Calculated properties

Within PET-MAD-S 1.6 (machine-learned potential), Li2O [Fm-3m] (+2.4% biaxial strain in the (110) plane) is found to have a volume of 8.3 Å³ per atom. In the lab, unstrained Li2O (Fm-3m) shows a volume of 8.22 Å³/atom (diffraction). Within RPBE, HfVO4 [P-4m2] is found to have a volume of 10.8 Å³ per atom. Within r²SCAN+rVV10, GaBAsP [R3m] is found to have a volume of 16.8 Å³ per atom. Within PET-OMAD-S (machine-learned potential), InTlSe2 [I4/mcm] is found to have a volume of 26.0 Å³ per atom. Experimentally, it has a volume of 27.90 Å³/atom (diffraction).